Rh₂Sc₃, (0001)-oriented film, t ≈ 11 Å, outermost Sc atoms replaced with Hf; GGA-PBEsol; average nearest-neighbor distance ⟨d_NN⟩: 2.660 Å; thickness between the outermost atoms: 9.030 Å; substituent–host NN distance in the slab: 2.562 Å
Ag₃ScY₂S₆ [P31m]; SCAN+rVV10; ΔE_f: -1.5 eV per atom
Mg₃SSe₂ [Cc], (010) face, 12.4 Å slab; r²SCAN+rVV10; E_vac − E_CBM: 3.0 eV
Sn₂V₂NbS₁₀ [P3̄m1], Sn-site Hf, 1 out of 6; HSE06+D3(BJ); electronic DOS in a window of about ±0.4 eV centered on the Fermi energy: 0.178 states/eV per atom; spin polarization near E_F: 56.93 %; total magnetic moment per cell: 7.323 Bohr magnetons; highest spin moment of any atom: 1.160 Bohr magnetons
Ta6CN5 [Amm2]; r²SCAN; volumetric mass density: 14.01 g cm⁻³; average nearest-neighbor distance ⟨d_NN⟩: 2.084 Å; cell parameter a: 5.829 Å; cell length b: 9.107 Å; c: 5.213 Å; mean N–neighbor distance (5 nearest neighbors): 2.150 Å
TiZr₄N₅ [I4/m], (110) face, 20.1 Å slab; GGA-PBEsol; vacuum work function: 2.4 eV
Zn₄Cu₄Ca, (101)-oriented film, thickness t ≈ 11 Å (ordered-cell indices), Au substitution at the outermost Cu sites; r²SCAN; vacuum work function: 4.3 eV
GaIn₆P₇ [P1], P-site S (site 2 of 4), 1 out of 14; r²SCAN (remark: doubtful); substitutional energy: 0.3 eV
Bi₄Mg₂SrBa [I4mm], (100) face, 4.6 Å slab; r²SCAN; calculated band gap E_g: 0.4 eV
K₈Au₄P₂BiSb [Imm2]; GGA-PBEsol (remark: doubtful); orientationally averaged effective hole mass (harmonic average): 1.185 m₀
CoFe₄Si [P4/mmm], (110) face, 7.9 Å slab; HSE; calculated band gap E_g: 0.0 eV
Sn₄Ni₂Pd [R3̄m], (101̄1) face, 10.6 Å slab; GAM; electronic DOS in a window of about ±0.2 eV centered on the Fermi energy: 0.468 states/eV per atom
AlCu₇Y₂ [P4̄m2], neutral antisite Cu on the Al sublattice, 40-atom simulation cell; SOGGA11; electronic DOS in a window of about ±0.4 eV centered on the Fermi energy: 0.519 states/eV per atom
V₂Bi₄O₁₁ [P1̄], vanadium-site W, 1 out of 4; PBEsol+DMFT; highest long-lived on-site d-electron moment in the paramagnetic (PM) phase: 0.934 Bohr magnetons; maximum equal-time d-shell moment: 1.612 Bohr magnetons
Ti4Al5 [I4/mmm], (110) surface, 18.3 Å film; HISS; calculated band gap E_g: 0.0 eV
Pt₅Co [P6̄2m], Pt-site Au (next to 2 Co and 10 Pt), 1 out of 30; GGA-PBEsol; electronic DOS in a window of about ±0.4 eV centered on the Fermi energy: 1.412 states/eV per atom; spin polarization near E_F: -33.62 %; highest spin moment of any atom: 2.130 Bohr magnetons
Ta4TiC5 [R-3m], V substituting for Ta (site 2 of 2), 1 in 16; r²SCAN+SOC; substitutional energy: 0.4 eV
Ru₃Cr [P6₃/mmc]; LDA; average volume per atom: 13 A^3/atom
AlGaAsSb [Cm], Ga-site Zn (site 1 of 3), 1 out of 9; HSE (remark: doubtful: it includes the strain energy of another functional's geometry); substitutional energy: 0.7 eV
HfMn5O6 [P-6]; r²SCAN (remark: not the ground state); volumetric mass density: 6.429 g cm⁻³; average nearest-neighbor distance ⟨d_NN⟩: 2.097 Å; cell parameter a: 5.296 Å; c: 5.840 Å; mean Hf–neighbor distance (3 nearest neighbors): 2.151 Å; mean Mn–neighbor distance (3 nearest neighbors): 2.147 Å
Cu₄AgCa [I4̄m2]; SevenNet-0 (machine-learned potential); K_0: 96 GPa
Hf2Ti2NiPd [Pmn21]; HSE; electronic DOS in a window of about ±0.4 eV centered on the Fermi energy: 0.552 states/eV per atom
Zn₂Ir₂LaB [P4/mmm], La-site Ba, 1 out of 4; r²SCAN+D3(BJ); electronic DOS in a window of about ±0.4 eV centered on the Fermi energy: 0.293 states/eV per atom
Pb₅S₃Se₂ [Fmmm], S-site P (site 1 of 2), 1 out of 9; GGA-PBEsol; calculated energy gap between occupied and unoccupied states: 0.000 eV
Y4CuZn2Ga [R-3m], (11-20) surface, 12.4 Å film; HSE; calculated band gap E_g: 0.0 eV
RuLaBa₂O₆ [P1̄]; HSE (remark: not the ground state; doubtful: differences from other cells or methods may come from unequal k-meshes, smearings or other settings); highest spin moment of any atom: 1.904 Bohr magnetons [expt.: ordered moment = 1.96 μB (powder, for Ru, neutron diffraction)]
marcasite-type NiSe2 [Pnnm], (001) surface, 3.6 Å film; HSE (remark: doubtful: it includes the strain energy of another functional's geometry); surface formation energy: 0.1 J/m²
NaO2Cl [C2/c], (100) surface, 11.6 Å film; r²SCAN; surface formation energy: 0.2 J/m²
BaAgBi [P4/nmm], (100) surface, 10.0 Å film; LDA (remark: doubtful: it includes the strain energy of another functional's geometry); surface formation energy: 0.7 J/m²
ZnSrO₂ [Pna2₁], (010) face, 10.8 Å slab; HSE; calculated band gap E_g: 3.4 eV [expt.: ZnSrO2 (Pnma): band gap = 3.95 eV (nanostructure, optical absorption edge)]
Bi₂SnMg [I4̄2d], (110) face, 7.1 Å slab; r²SCAN; average nearest-neighbor distance ⟨d_NN⟩: 2.881 Å; slab thickness between the outermost nuclei: 5.522 Å; shortest interatomic distance d_min: 2.816 Å
Pd2InGa [P4/mmm], Sn substituting for In, 1 in 8; PET-OMat-S (machine-learned potential); substitutional energy: 0.2 eV